[r2SCAN] O₅Sn₂Zn (#63): formation energy per atom = -1.73 eV per atom
[r2SCAN] Au2SnS2Se (Cmc21) (remark: without LO-TO splitting): top zone-centre optical mode = 374 cm⁻¹
[LDA] YSbS3 (P21/m) (remark: doubtful): harmonic average of the effective mass of holes over crystal directions = 0.787 m₀
[PBEsol] Ag₃Ga₂InO₆ (#12) (remark: doubtful): harmonic average of the effective mass of holes over crystal directions = 0.674 m₀
[mBEEF] HfNiSi₄Ti₂ (#6): DOS within ~0.2 eV of EF = 0.526 states/eV per atom
[r2SCAN] GeLi₂SSe₂ (#44): conduction-band effective mass = 0.40 m₀
[r2SCAN] Be3HgTe4 (P-43m): lattice parameter a = 5.895 Å, D_calc = 5.982 g cm⁻³, ⟨dNN⟩ = 2.526 Å, minimum distance from Hg to its nearest neighbors = 2.748 Å, maximum first-shell bond length around mercury = 2.748 Å
[HSE12] Ge₇Pb (#115): volume = 24.7 Å3/atom
[rVV10] ordered Cd₀.₈Mg₀.₂Te (#160) (remark: doubtful: it includes the strain energy of another functional's geometry): formation energy per atom = -0.48 eV per atom
[TASK] CoFe₅ (#189): DOS within ~0.4 eV of EF = 1.294 states/eV per atom
[rev-vdW-DF2] AgGaGe₅ (#123): DOS within ~0.2 eV of EF = 0.399 states/eV per atom
[HSE06] Mg6CuZn (I4/mmm) (remark: doubtful: it includes the strain energy of another functional's geometry): formation energy per atom = -0.02 eV per atom
[HSE06] NbNi₄ (#87): K0 = 222 GPa
[PBEsol] Au₂CuPt₃ (#164), uniaxial strain ε = -1.5% along [11̄00]: minimum optical phonon frequency ω_min at the Γ point (imaginary modes negative) = 28.77 cm⁻¹
[r²SCAN+D3(BJ)] Ruddlesden–Popper LaNaO₄Ti: static dielectric constant ε0 = 23.8
[r²SCAN+D3(BJ)] AuBr₃ (#2): minimum optical phonon frequency ω_min at the Γ point (imaginary modes negative) = 35.38 cm⁻¹
[PBEsol] AlLaO₃ (#74): volume = 10.8 Å3/atom [measured: AlLaO3 (Pm-3m): volume = 11.11 Å³/atom (diffraction)]
[HSE06] BiInO₄ (#15): computed band-gap energy = 1.09 eV
[SevenNet-0 (machine-learned potential)] CaGeO₆Se (#149): volume = 12.1 Å3/atom
[BEEF-vdW] CuMgRuSn (#216): DOS within ~0.2 eV of EF = 0.544 states/eV per atom, mean Fermi velocity ⟨vF⟩ = 5.676 10⁵ m/s, VRH shear modulus G = 31.27 GPa, polycrystalline Young's modulus (Hill) = 85.91 GPa, stiffness matrix element C11 = 123.5 GPa, stiffness matrix element C12 = 108.2 GPa
[PBEsol] ceria (CeO₂) (remark: without LO-TO splitting): top zone-centre optical mode = 435 cm⁻¹ [measured: highest zone-centre phonon = 464 cm⁻¹ (cubic fluorite, ceramic, 300 K, Raman scattering)]
[r2SCAN] Ir5Ni (P4/mmm): lattice parameter a = 2.709 Å, c-axis lattice parameter = 11.12 Å, D_calc = 20.74 g cm⁻³, ⟨dNN⟩ = 2.641 Å, mean Ni–neighbor distance (12 nearest neighbors) = 2.623 Å
[PBEsol] BaBeCaSb₂ (#36), at 1.5 GPa (remark: without LO-TO splitting): top zone-centre optical mode = 379 cm⁻¹
[r²SCAN+D3(BJ)] delta-AuSn (#194): DOS within ~0.2 eV of EF = 0.312 states/eV per atom, mean Fermi velocity ⟨vF⟩ = 12.10 10⁵ m/s